DFT results

[r2SCAN] trigonal MoSeTe [P-3m1, #164], sheet, 1 layer thick (remark: doubtful): ionization energy = 5.7 eV
[PET-MAD-S 1.6 (machine-learned potential)] trigonal GaAlN2(11-20) [P3m1, #156], 6.3 Å slab: surface energy = 2.2 J/m2
[PBEsol] In3Al2P4Sb [Cm]: bulk modulus = 67 GPa
[PET-MAD-S 1.6 (machine-learned potential)] monoclinic Sc3Al2InN6 [Cm, #8]: energy of formation = -1.5 eV/atom
[r²SCAN+D3(BJ)] HfTiSe2Te2 [Pm], sheet, 1 layer: cleavage energy = 0.4 J/m2
[LDA] half-Heusler YPtBi: lattice constant a = 6.603 Å; vs observed: a = 6.65 Å (half-Heusler, powder X-ray diffraction)
[TPSS] zinc-blende InSb(110) [F-43m, #216], 4.7 Å slab: theoretical band gap = 1.1 eV; vs observed: bulk InSb (cubic, F-43m): band gap = 0.18 eV (300 K)
[optB86b-vdW] SnPbSeTe [R3m], In substituting for Sn, 1 in 7: theoretical gap between filled and empty levels = 0.000 eV
[PBEsol] trigonal TiMo3Al2C2 [P3m1, #156], nitrogen atom occupying a carbon lattice site (N_C) (next to 3 Mo and 3 Ti), 1 of 8 replaced: density of states within about 0.4 eV of the Fermi level = 0.457 states/eV per atom
[SevenNet-l3i5 (machine-learned potential)] AlI3O9 [P63]: energy of formation = -0.9 eV/atom
[PBE] rock-salt HfC, chlorine atom occupying a carbon lattice site (Cl_C), 1 of 16 replaced: density of states within about 0.4 eV of the Fermi level = 0.202 states/eV per atom
[PBEsol] cubic Laves phase NbCr2: lattice constant a = 6.864 Å; vs observed: a = 6.95 Å (MgCu2 type)
[PBE+D3(BJ)] rhombohedral YCl [R-3m, #166]: lattice constant a = 3.682 Å, lattice constant c = 27.95 Å, density = 3.775 g/cm³, mean distance to the nearest neighbour = 2.760 Å, mean spacing of the layers = 9.315 Å
[HSE06] NaYbS2 [R-3m], (11-20) surface, 5.8 Å film (remark: 4f levels left out): theoretical band gap = 2.8 eV; vs observed: bulk NaYbS2 (R-3m): band gap = 2.7 eV (optical absorption)
[PBE] YGa2, (11-20) film, approximately 13 Å thick, with Pb on the outermost Ga sites: work function = 3.9 eV
[LDA] monoclinic OsCoSb4 [P2/m, #10]: volume = 20 Å³/atom